GeSiO4 (space group Cmmm, no. 65), [001], [100] shear strain component = +3.38% / DFT-r2SCAN / theoretical band gap: 4.05 eV
SnSi2 (space group I4/mmm, no. 139), (110)-plane biaxial strain: -2.25% / DFT-PBEsol / theoretical band gap: 0.00 eV
MgCdZnTe3 (space group P3m1, no. 156) / DFT-r2SCAN / theoretical band gap: 1.55 eV
Al2AsSb (space group R3m, no. 160) / PBEsol0 / theoretical band gap: 1.68 eV
SnHf3O8 (space group P3m1) / PBE0@PBE / theoretical band gap: 6.40 eV
monoclinic ZrO2, at p = 4 GPa / HSE06@PBE / theoretical band gap: 5.74 eV [observed: ZrO2 (P21/c) at ambient pressure: band gap 5.5 eV]
WO3 (space group Pm-3m, no. 221), (001)-plane biaxial strain: -2% / DFT-HSE06 / theoretical band gap: 1.62 eV [observed: unstrained WO3 (P21/c): band gap 2.6 eV (bulk)]
Li2CdZnF6 (space group R3, no. 146), -1.5% equibiaxial strain in (11-20), other strain components zero / DFT-PBEsol / theoretical band gap: 3.87 eV
InGa3Al2N6 (space group Cm), +2% uniaxial strain along [010], other dimensions held / HSE06@PBE / theoretical band gap: 2.95 eV
K2NaCl3 (space group P-3m1, no. 164), +1.5% equibiaxial strain in (0001), other strain components zero / GW (G₀W₀@LDA) / theoretical band gap: 7.94 eV
RuNi2Si (space group Fm-3m, no. 225), fixed RuNi2Ge cell / DFT-PBE / theoretical band gap: 0.00 eV
HfTi3O8 (space group Cm, no. 8), (001)-plane biaxial strain: -1.2% / DFT-PBEsol / theoretical band gap: 2.95 eV
Ge3Si (space group P3m1, no. 156), [1-100], [0001] shear strain component = +1.8% / DFT-PBEsol (remark: doubtful: the gap is so narrow that the bands may be crossed or inverted) / theoretical band gap: 0.03 eV
tetragonal CaWO4 / HSE06@PBE / theoretical band gap: 5.84 eV
Pb5HgSTe5 (space group Cm, no. 8) / DFT-PBE / theoretical band gap: 0.77 eV
B2 ScCd (space group Pm-3m) / optB88-vdW / theoretical band gap: 0.00 eV